| crystal | symmetry | case | lab value | method | remark | result |
|---|---|---|---|---|---|---|
| ScAl₅N₆ | P3m1 | -3% (0001) biaxial strain | - | r2SCAN meta-GGA | - | cell length a 3.067 Å; c lattice constant 15.56 Å; ρ 3.457 g cm⁻³; avg. NN distance r_NN 1.883 Å; shortest bond length from Al to its first coordination sphere 1.873 Å; longest Al–X distance (X = first-shell neighbor) 1.893 Å |
| Zn₃WN₄ | I4̄2m | - | - | HSE06 hybrid DFT | - | cell length a 4.631 Å; c lattice constant 9.141 Å; ρ 7.387 g cm⁻³; avg. NN distance r_NN 1.931 Å |
| Cu₃Sn | P6₃/mmc | -1.5% (112̄0) biaxial strain | unstrained Cu3Sn (phase not stated): density 8.9 g/cm³ (298 K) | r2SCAN meta-GGA | - | cell length a 5.503 Å; c lattice constant 4.175 Å; ρ 9.225 g cm⁻³; avg. NN distance r_NN 2.593 Å; shortest bond length from Cu to its first coordination sphere 2.560 Å; longest Cu–X distance (X = first-shell neighbor) 3.067 Å |
| beta-KrF₂ | - | - | a = 4.585, c = 5.827 Å (193 K); KrF2 (tetragonal): density 3.24 g/cm³ (298 K) | r²SCAN+rVV10 | - | cell length a 4.481 Å; c lattice constant 5.732 Å; ρ 3.515 g cm⁻³; avg. NN distance r_NN 1.900 Å; shortest bond length from Kr to its first coordination sphere 1.900 Å; longest Kr–X distance (X = first-shell neighbor) 1.900 Å |
| MgZn₄Se₂Te₃ | R3m | -1% axial strain in the [11̄00] direction | - | HSE06 hybrid DFT | - | cell length a 4.227 Å; c lattice constant 52.63 Å; ρ 5.021 g cm⁻³; avg. NN distance r_NN 2.566 Å; shortest bond length from Mg to its first coordination sphere 2.707 Å; longest Mg–X distance (X = first-shell neighbor) 2.793 Å |
| Pt3Pd | I4/mmm | - | - | r2SCAN meta-GGA | - | cell length a 3.938 Å; c lattice constant 7.819 Å; ρ 18.94 g cm⁻³; avg. NN distance r_NN 2.775 Å |
| CH₄ | I4̄3m | - | - | HSE06+D3 | doubtful: two programs disagree under rev-vdW-DF2 | cell length a 4.544 Å |
| Mg₃Ir₂RhGa₃ | P6̄2m | - | - | r2SCAN meta-GGA | - | cell length a 7.253 Å; c lattice constant 3.056 Å; ρ 9.177 g cm⁻³; avg. NN distance r_NN 2.641 Å |
| SnSi₂ | I4̄m2 | - | - | r2SCAN meta-GGA | - | cell length a 4.107 Å; c lattice constant 17.51 Å; ρ 3.932 g cm⁻³; avg. NN distance r_NN 2.493 Å; shortest bond length from Si to its first coordination sphere 2.419 Å; longest Si–X distance (X = first-shell neighbor) 2.578 Å |
| Ti₂Sn | P6₃/mmc | pressure: 8 GPa | Ti2Sn (hP6, P63/mmc) at ambient pressure: a = 4.65 Å | r2SCAN meta-GGA | - | cell length a 4.642 Å; c lattice constant 5.508 Å; ρ 6.929 g cm⁻³; avg. NN distance r_NN 2.705 Å; shortest bond length from Sn to its first coordination sphere 2.680 Å; longest Sn–X distance (X = first-shell neighbor) 3.013 Å |
| Al₄NAs₃ | Amm2 | - | - | r2SCAN meta-GGA | - | cell length a 3.783 Å; b 7.604 Å; c lattice constant 10.66 Å; ρ 3.754 g cm⁻³; avg. NN distance r_NN 2.189 Å; shortest bond length from N to its first coordination sphere 1.972 Å |
| scheelite-type ZrSiO₄ | - | - | a = 4.734, c = 10.51 Å (diffraction), density 5.19 g/cm³ (scheelite type) | r2SCAN meta-GGA | - | cell length a 4.739 Å; c lattice constant 10.53 Å; ρ 5.147 g cm⁻³; avg. NN distance r_NN 1.732 Å; shortest bond length from Zr to its first coordination sphere 2.148 Å; longest Zr–X distance (X = first-shell neighbor) 2.273 Å |
| Co5Ge | P2/m | - | - | r2SCAN meta-GGA | - | cell length a 3.594 Å; b 3.607 Å; c lattice constant 5.534 Å; ρ 8.986 g cm⁻³; avg. NN distance r_NN 2.470 Å; average distance d_avg from Ge to the 12 nearest atoms 2.543 Å |
| HgB₂C₈N₈ | P3̄m1 | - | a = 7.817, c = 6.017 Å | r²SCAN+D3(BJ) | - | cell length a 7.819 Å; c lattice constant 5.894 Å; ρ 2.290 g cm⁻³; avg. NN distance r_NN 1.259 Å |
| YBiO₃ | R3c | - | - | r2SCAN meta-GGA | - | cell length a 6.054 Å; c lattice constant 15.02 Å; ρ 7.226 g cm⁻³; avg. NN distance r_NN 2.220 Å |
| Zn₂SnGeP₄ | I4̄ | - | - | r2SCAN meta-GGA | - | cell length a 5.548 Å; c lattice constant 11.04 Å; ρ 4.360 g cm⁻³; avg. NN distance r_NN 2.372 Å; shortest bond length from P to its first coordination sphere 2.344 Å; longest P–X distance (X = first-shell neighbor) 2.509 Å |
| PbCd₄Te₂Se₃ | Cm | - | - | DFT (PBEsol) | - | cell length a 22.19 Å; b 4.491 Å; c lattice constant 6.472 Å; ρ 6.033 g cm⁻³; avg. NN distance r_NN 2.693 Å; ∠(a, c) of the conventional cell 101.3 degrees |
| In2Al2N3P | Pmm2 | - | - | r2SCAN meta-GGA | - | cell length a 3.425 Å; b 3.535 Å; c lattice constant 9.850 Å; ρ 4.965 g cm⁻³; avg. NN distance r_NN 2.050 Å |
| RbBa2TaO5 | Immm | -1.6% biaxial strain in the (010) plane | - | r2SCAN meta-GGA | - | cell length a 3.995 Å; b 6.613 Å; c lattice constant 11.88 Å; ρ 6.569 g cm⁻³; avg. NN distance r_NN 2.264 Å; shortest bond length from Ba to its first coordination sphere 2.618 Å |
| BaPtZnIn | R3m | - | - | r2SCAN meta-GGA | - | cell length a 4.507 Å; c lattice constant 18.19 Å; ρ 7.982 g cm⁻³; avg. NN distance r_NN 2.883 Å; shortest bond length from Pt to its first coordination sphere 2.602 Å; longest Pt–X distance (X = first-shell neighbor) 2.823 Å |
| HgGa₂Se₂ | C2/m | - | - | DFT (PBEsol) | - | cell length a 6.466 Å; b 3.738 Å; c lattice constant 11.08 Å; ρ 6.294 g cm⁻³; avg. NN distance r_NN 2.700 Å; average distance d_avg from Ga to the 4 nearest atoms 2.451 Å |
| In2AlGaSe6 | P1 | at 2 GPa | - | r2SCAN meta-GGA | - | cell length a 6.726 Å; b 6.778 Å; c lattice constant 6.857 Å; ρ 5.092 g cm⁻³; avg. NN distance r_NN 2.400 Å; shortest bond length from Al to its first coordination sphere 2.311 Å |
| SnPtS₄ | P3̄m1 | - | - | r²SCAN+D3(BJ) | - | cell length a 3.598 Å; c lattice constant 11.15 Å; ρ 5.875 g cm⁻³; avg. NN distance r_NN 2.475 Å; shortest bond length from Sn to its first coordination sphere 2.552 Å; longest Sn–X distance (X = first-shell neighbor) 2.552 Å |
| BaSr2Sb2 | P-3m1 | - | - | HSE06 hybrid DFT | doubtful: two programs disagree under PBEsol | cell length a 5.444 Å; c lattice constant 8.338 Å; avg. NN distance r_NN 3.369 Å |
| NOF | P2₁2₁2₁ | - | NOF (solid): density 1.719 g/cm³ (solid, below melting point) | rVV10 | - | cell length a 3.854 Å; b 3.987 Å; c lattice constant 10.55 Å; ρ 2.007 g cm⁻³; avg. NN distance r_NN 1.357 Å; shortest bond length from F to its first coordination sphere 1.847 Å |
| SnAs3 | Pmm2 | - | - | r2SCAN meta-GGA | - | cell length a 3.879 Å; b 5.533 Å; c lattice constant 4.342 Å; ρ 6.120 g cm⁻³; avg. NN distance r_NN 2.606 Å; average distance d_avg from As to the 6 nearest atoms 2.885 Å |
| SiO2 | P21/c | - | SiO2 (hexagonal quartz-like): density 2.65 g/cm³ | r2SCAN meta-GGA | - | cell length a 8.498 Å; b 4.950 Å; c lattice constant 9.820 Å; ρ 2.333 g cm⁻³; avg. NN distance r_NN 1.611 Å; ∠(a, c) of the conventional cell 124.1 degrees |
| AuAlS₂ | R3̄m | +1% (0001) biaxial strain | - | r2SCAN meta-GGA | - | cell length a 3.572 Å; c lattice constant 21.35 Å; ρ 6.083 g cm⁻³; avg. NN distance r_NN 2.327 Å; shortest bond length from Al to its first coordination sphere 2.417 Å; longest Al–X distance (X = first-shell neighbor) 2.417 Å |
| InGa2AlSb4 | P-42m | -1% biaxial strain in the (001) plane | - | HSE06 hybrid DFT | - | cell length a 6.182 Å; c lattice constant 6.314 Å; ρ 5.288 g cm⁻³; avg. NN distance r_NN 2.681 Å; shortest bond length from Ga to its first coordination sphere 2.665 Å; longest Ga–X distance (X = first-shell neighbor) 2.665 Å |
| Ru₂Al₃ | I4/mmm | - | - | r2SCAN meta-GGA | - | cell length a 3.075 Å; c lattice constant 14.30 Å; ρ 6.954 g cm⁻³; avg. NN distance r_NN 2.541 Å |
| La₆Sb₃Se₂S | C2/m | - | - | r2SCAN meta-GGA | - | cell length a 14.13 Å; b 6.329 Å; c lattice constant 8.938 Å; ρ 6.079 g cm⁻³; avg. NN distance r_NN 3.132 Å; ∠(a, c) of the conventional cell 108.3 degrees |
| GaAlN₂ | P4/nmm | - | - | r2SCAN meta-GGA | - | cell length a 2.921 Å; c lattice constant 8.289 Å; ρ 5.858 g cm⁻³; avg. NN distance r_NN 2.026 Å; shortest bond length from Al to its first coordination sphere 1.994 Å; longest Al–X distance (X = first-shell neighbor) 2.065 Å |